First-principles data

## In2Ga2As3P [#6]
PET-OMat-S (machine-learned potential) results
energy of mixing from InGaP2 and InGaAs2 in the Pmc21 structure: 0.484 meV/atom

## MnP-type NiSi, (001) facet, 11.0 Å slab
GGA-PBEsol results
mean distance to the nearest neighbour: 2.259 Å
distance between the film's outermost nuclei: 9.519 Å
shortest distance between two atoms: 2.222 Å

## 1T-TiSe2 [P-3m1], sheet, 2 layers
optB88-vdW results
cleavage energy: 0.43 J/m2

## WSeS [#164], ultrathin sheet, thickness of 5 layers
optB88-vdW results
computed smallest direct gap: 1.756 eV
observed: WSeS (alloy, P63/mmc): optical gap = 1.77 eV (1 layer, micro-photoluminescence peak)

## MoSeTe [#160]
PBE+D3(BJ) results
volume: 21.9 Å³/atom

## FeAsS [#14], (010) facet, 5.6 Å slab
HSE results
remark: doubtful
electron affinity: 4.34 eV

## Hf3ZrS5Se3 [#6], ultrathin sheet, thickness of 2 layers
r2SCAN+rVV10 results
electron affinity: 5.24 eV

## Ge2NBr [Pmn21]
optB88-vdW results
computed smallest direct gap: 1.139 eV

## InGaAlP3 [#20], (110) facet, 10.6 Å slab
r²SCAN results
surface energy: 1.44 J/m2

## InSbSTe2 [#160], Br replacing Te (Br_{Te}) (next to 3 Sb), 1 of 14 replaced
LDA results
remark: doubtful: it includes the strain energy of another functional's geometry
substitution energy: -0.63 eV

## Fe2SbAsS2 [#7]
MACE-MPA-0 (machine-learned potential) results
bulk modulus: 129 GPa

## IrPtGeSi [P21/m], (010) surface, 5.4 Å film
GGA-PBEsol results
mean distance to the nearest neighbour: 2.376 Å
distance between the film's outermost nuclei: 3.690 Å
shortest distance between two atoms: 2.330 Å

## HfTa2C3 [#164], (10-10) facet, 11.0 Å slab
WC results
work function: 4.18 eV

## α-PbO2-type SnO2 [#60]
HSE results
computed band gap: 2.67 eV
observed: SnO2 (Pbcn): band gap = 3.74 eV (film, optical transmission)

## In2GaAl2As5 [Cm], (010) surface, 4.1 Å film
PW91 results
electron affinity: 3.53 eV

## GeSe2 [P-3m1], P substituting for Se, 25% P
rev-vdW-DF2 results
density of states within about 0.4 eV of the Fermi level: 0.346 states/eV per atom